CaHgZn2S4 [P3m1] by MACE-MPA-0 (machine-learned potential) => average volume per atom 24.5 A^3/atom
PbCdSeTe [R3m] by SCAN => computed energy band gap 0.15 eV
Hf3TiN4 [Pm-3m], +1.5% uniaxial strain along [111], other dimensions held by PBE => DOS near EF (about ±0.2 eV) 0.404 states/eV per atom, strain energy 2.937 meV/atom, uniaxial stress σ (positive in tension) 6.281 GPa
TaW3Si3Ge [Pmm2], -0.8% biaxial strain in the (100) plane by PET-OMAD-S (machine-learned potential) => average volume per atom 14.8 A^3/atom
Cr2CoPb [Fm-3m] by PBE => net magnetic moment μ 2.00 μ_B/atom
B2 TiAu [Pm-3m] by LDA => DOS near EF (about ±0.2 eV) 1.740 states/eV per atom, average band velocity magnitude at EF 2.680 10⁵ m/s, largest atomic spin magnetic moment 0.000 μB; vs measured: TiAu (orthorhombic Pmma): ordered moment = 0.15 μB (for Ti, neutron diffraction)
IrCo2Ni [P4/mmm], at 8 GPa by MACE-MPA-0 (machine-learned potential) (remark: without LO-TO splitting) => maximum zone-center phonon frequency (no LO-TO splitting) 247 cm^-1
GaAl3N4 [P-43m], -0.8% biaxial strain in the (001) plane by PBEsol => electron effective mass m* 0.43 m0
Mg3ZnO4 [Cmmm] by PBEsol+D3(BJ) (remark: without LO-TO splitting) => maximum zone-center phonon frequency (no LO-TO splitting) 570 cm^-1
InGa3Te4 [P3m1], +1% uniaxial strain along [1-100] by HSE06@PBE => computed minimum direct energy gap 0.704 eV
Zn5S3Se2 [Cm], +1% uniaxial strain along [001] by r²SCAN => lattice parameter along the a axis 12.90 Å, lattice constant b 3.880 Å, lattice parameter c 9.620 Å, density 4.622 g/cm3, mean nearest-neighbour distance 2.361 Å, d_min(S–first shell) 2.338 Å
SnCSi6 [P-42m] by LDA => average volume per atom 18.4 A^3/atom
In2ClBr [Amm2] by PBEsol => hole effective mass (harmonic mean over directions) 0.263 m0
indium monotelluride, isolated sheet by HSE06 => computed energy band gap 2.41 eV
MgHg2SeTe2 [P3m1], on the lattice of MgCd2SeTe2 by r²SCAN => Voigt–Reuss–Hill shear modulus 13.07 GPa, E_Hill 35.69 GPa, elastic modulus C11 65.56 GPa, elastic modulus C12 36.12 GPa, elastic modulus C13 30.71 GPa, elastic modulus C33 70.32 GPa
MgZnSeTe [Pmm2], +1.5% biaxial strain in the (001) plane by PBEsol => hole effective mass (harmonic mean over directions) 0.311 m0, strain energy 1.863 meV/atom, ⟨σ∥⟩ (tension positive) 0.762 GPa
A15 vanadium-gallium [Pm-3n], +1.8% shear strain between [001] and [110] by PBE => mean nearest-neighbour distance 2.464 Å, d_min(V–first shell) 2.394 Å, longest V–X distance (X = first-shell neighbor) 2.987 Å
NiAu [C2/m], -3% biaxial strain in the (100) plane, other dimensions held by PBEsol => net magnetic moment μ 0.14 μ_B/atom
InGa4P5 [Imm2] by PBE0@PBE => computed minimum direct energy gap 2.639 eV
CaIn2BiP [P6_3mc] by PW91 => computed energy band gap 0.00 eV
chromium dihydride [Fm-3m] by PBE (remark: not the ground state) => density 5.159 g/cm3, mean nearest-neighbour distance 1.781 Å, lattice parameter along the a axis 4.112 Å, average Cr-site bond length (8 nearest neighbors) 1.781 Å
L12 Fe3Pd, spins ferromagnetic by PBE => net magnetic moment μ 2.13 μ_B/atom
Ba2ScNbO6 [P4/mmm], P4/mmm order with 33% unlike pairs by PBEsol => energy relative to the ordered Fm-3m structure 54.53 meV/atom
YAl4N5 [I4/mmm] by r²SCAN => density 4.463 g/cm3, mean nearest-neighbour distance 1.970 Å, lattice parameter along the a axis 3.092 Å, lattice parameter c 20.77 Å, average Al-site bond length (6 nearest neighbors) 2.129 Å
VNb2CN2 [P-6m2] by LDA => DOS near EF (about ±0.2 eV) 0.408 states/eV per atom
TiCoAgAl [P4mm], -3.6% biaxial strain in the (001) plane by PBEsol => DOS near EF (about ±0.2 eV) 0.834 states/eV per atom, average band velocity magnitude at EF 2.642 10⁵ m/s, strain energy 15.37 meV/atom, ⟨σ∥⟩ (tension positive) -5.244 GPa
RuCo3Si4 [R3], -2% biaxial strain in the (0001) plane by PBEsol => average volume per atom 11.0 A^3/atom
SrPbZr2O6 [P4/mmm] by PW91 => formation enthalpy -3.00 eV/atom
Cu3Au-type ScPt3 by LDA => bulk modulus 247 GPa
chromium vanadate [P-42_1m], +1.2% biaxial strain in the (100) plane by PET-OMat-S (machine-learned potential) => strain energy 2.577 meV/atom, ⟨σ∥⟩ (tension positive) 3.292 GPa
B3As2Sb [Imm2], Cm order by PET-MAD-S 1.6 (machine-learned potential) => average volume per atom 15.1 A^3/atom
sulvanite copper niobium sulfide by r²SCAN => average volume per atom 20.6 A^3/atom; vs measured: volume = 20.80 Å³/atom (294 K, diffraction)